Calculated properties

Compound, Symmetry, System, experiment, Functional, Computed energy band gap [eV]
Co3Si, "Pm-3m, #221", +0.75% isotropic strain within the (111) plane, "unstrained Co3Si (phase not stated): band gap = 0 eV (metallic, no gap)", HISS, 0.0
SnTe (tin telluride), "Pnma, #62", -2% isotropic strain within the (100) plane, "unstrained SnTe (rock salt, Fm-3m): band gap = 0.18 eV", r²SCAN+rVV10, 0.0
Ti2Ni3Al, P4/mmm, -, -, HISS, 0.0
S4Se6Sn3Zr2, "P3m1, #156", -, -, rVV10, 0.3
BaCO3, Imm2, -, -, AM05, 4.3
Al3AsGaP3, "Pm, #6", -, -, rMS-RPBEl, 1.6
CuNiPt2Zr8, "I4/mmm, #139", -, -, HSE06 hybrid DFT, 0.0
Mg3S3SeZn, "R3m, #160", at the lattice parameters of CdMg3S3Se, -, MVS, 3.1
B2GeMo6, "P312, #149", -, -, HSE06 hybrid DFT, 0.0
NbMo5, P4/mmm, -, -, HSE06 hybrid DFT, 0.0
VNiSi, C2/m, on the lattice of TaNiSi, -, HSE03, 0.0
Cd3MgS2Se2, "Fmm2, #42", -, -, DFT (PBEsol), 1.2
Mo3TaW2, "P4mm, #99", -, -, HSE06 hybrid DFT, 0.0
SiC (silicon carbide), "Amm2, #38", -, "SiC (α (hexagonal), P63mc): band gap = 3.0 eV", DFT-LDA, 0.0
CHf4N3, "P-3m1, #164", -, -, HSE06 hybrid DFT, 0.0
CuIr2Zr, "P4/mmm, #123", -, -, DFT-LDA, 0.0
AgAlHg2Te4, "I-42m, #121", under 3 GPa pressure, -, HSE06 hybrid DFT, 1.1
BaLi2S4Si, "I-42m, #121", -, -, TASK, 4.2
AlTiZr2, "I4/mmm, #139", -, -, r²SCAN+SOC, 0.0
CsTeTl, "P3m1, #156", -, -, r²SCAN0, 3.0
BaNi4Si4Sr3, "I4mm, #107", under 4 GPa pressure, -, HSEsol+SOC, 0.0
Pb3SeTe3Zn, "Amm2, #38", -, -, HSE06 hybrid DFT, 1.2
NPSc2, "P4/mmm, #123", under 1.5 GPa pressure, -, rVV10, 0.0
AgF (silver fluoride), "P63/mmc, #194", +1.2% isotropic strain within the (0001) plane, unstrained AgF (Fm-3m): band gap = 2.8 eV, r2SCAN meta-GGA, 0.2
HfWTiN3, P-3m1, on the lattice of HfZrTiN3, -, HSEsol, 0.0
ScSb3Se4TeS, Pm, -, -, r²SCAN+D3(BJ), 0.5
Al4CdP4Se, "R3m, #160", -, -, vdW-DF-cx, 1.5
OSr3Te2, "P-3m1, #164", -, -, HSE06 hybrid DFT, 2.1
Na4Ca4As3P, P-43m, -, -, DFT (PBEsol), 1.6
GeTaV, "I4/mmm, #139", -, -, LDA (VWN), 0.0
TaPd2P2, P-3m1, on the lattice of ZrPd2P2, -, AM05, 0.0
PbI2, Pnma, -, "PbI2 (P-3m1): band gap = 2.53 eV (low temperature, exciton energy plus binding energy, exciton spectroscopy)", DD-RSH-CAM, 3.2